First-principles data

- Al₅AsGaN₅ in R3: DFT (LDA) volume per atom 11.9 A^3/atom
- MgLu2Zn in P4/mmm: DFT-PBEsol incompressibility 55 GPa
- C5Si3 in Cm: DFT-HSE06 (remark: without LO-TO splitting) top zone-centre optical mode 1043 cm-1
- Cu2HgSnSTe2Se in Cm: DFT-HSE06 heat of formation -0.31 eV per atom
- K₂RbSe₄Ta in I4̄2m: DFT-r2SCAN heat of formation -1.29 eV per atom
- BiNaTe₂ in R3m, keeping the InBiTe₂ lattice: DFT-r2SCAN mean nearest-neighbor separation 3.232 Å, average of the 6 shortest interatomic distances from the Na site 3.433 Å
- Al3NPAs in P3m1, -1% uniaxial strain along [1-100]: DFT-r2SCAN average Poisson strain 0.301 %
- Si2GeSSe5 in P3m1: rVV10 (remark: without LO-TO splitting) top zone-centre optical mode 437 cm-1
- ZrPdAgSn in F-43m: DFT-PBEsol min. optical phonon freq. at Γ (imag. as negative) 96.74 cm-1
- La₂Te₃ in R3̄c: DFT-PBEsol orientationally averaged refractive index in the long-wavelength limit 2.897
- ε-InSe in P-6m2: r²SCAN+D3(BJ) (remark: without LO-TO splitting) top zone-centre optical mode 229 cm-1 [lab value: highest zone-centre phonon 226 cm⁻¹ (Raman scattering)]
- SrGaPO in P3m1: TM electron effective mass 0.30 m₀